Computed values

Ti₂Mn₃Ge (titanium manganese germanide) [P6₃/mmc], j: 1.25, double counting: fixed, bands: r2scan, kelvin: 600 / r²SCAN+DMFT at 600 K with J = 1.25 eV and a fixed double counting / relative change in ρ at one-tenth of the assumed scattering rate 1 % / thermoelectric power factor S²σ of the paramagnetic phase at 600 K from DMFT 0.0 μW/(cm K²) / paramagnetic DMFT electronic thermal conductivity at 600 K 8.3 W/m-K
YPd₂Si₂ (yttrium palladium silicide) [I4/mmm] / DFT (PBEsol) / magnetic moment per atom 0.00 μB per atom
SrIn₂P₂ (strontium indium phosphide) [P6₃/mmc] / r²SCAN+rVV10 / theoretical band-gap energy 0.79 eV
MgCd2ZnTe4 [I-4] / HSE06 hybrid DFT / theoretical minimum direct energy gap 2.08 eV
La-Al compound La₃Al₁₁ [Immm] / r2SCAN meta-GGA / formation energy per atom -0.41 eV/atom; vs measured: formation enthalpy -574 kJ/mol (powder, direct calorimetry)
Ba₄Bi₃O₁₀ (barium bismuth oxide) [I4/mmm], (101) slab / r2SCAN meta-GGA / surface energy per unit area 0.60 J/m2
YGe₆₄ (yttrium germanide) [P-43m] / r2SCAN meta-GGA / magnetic moment per atom 0.00 μB per atom
CuCdAlTe₃ (copper cadmium aluminum telluride) [C222₁], temperature: 300 / Boltzmann equation in r²SCAN / orientation-averaged phonon thermal conductivity at 300 K from r²SCAN Boltzmann transport calculations 4.45 W/m-K / worst-direction phonon thermal conductivity kph at 300 K (Boltzmann transport, r2SCAN) 3.54 W/m-K / anisotropy factor κ_lat(max)/κ_lat(min) at T = 300 K from the BTE with the r2SCAN meta-GGA 1.41 / average frequency-normalised phonon broadening at 300 K at the r2SCAN level 1.4 % / relative coherence contribution to the lattice thermal conductivity at 300 K (r2SCAN) 2.12 %
NbReSi (niobium rhenium silicide) [P-62m] / r2SCAN meta-GGA / mass density 11.45 g/cc / energy relative to the most stable decomposition products 9 meV atom⁻¹ / cohesive energy (E_coh) 6.78 eV/atom / DOS(EF) 0.70 per eV per atom
AgCuTiTe3 [C2/m] / r2SCAN meta-GGA / shear modulus G 22 GPa / Young's modulus E 56 GPa
5H-CaAlSi / r2SCAN meta-GGA / theoretical band-gap energy 0.00 eV; vs measured: CaAlSi (phase not stated): band gap 0 eV (a metal, no gap)
Na₂PdH₂ (sodium palladium hydride) [I4/mmm] / r2SCAN meta-GGA / shear modulus G 20 GPa / Young's modulus E 49 GPa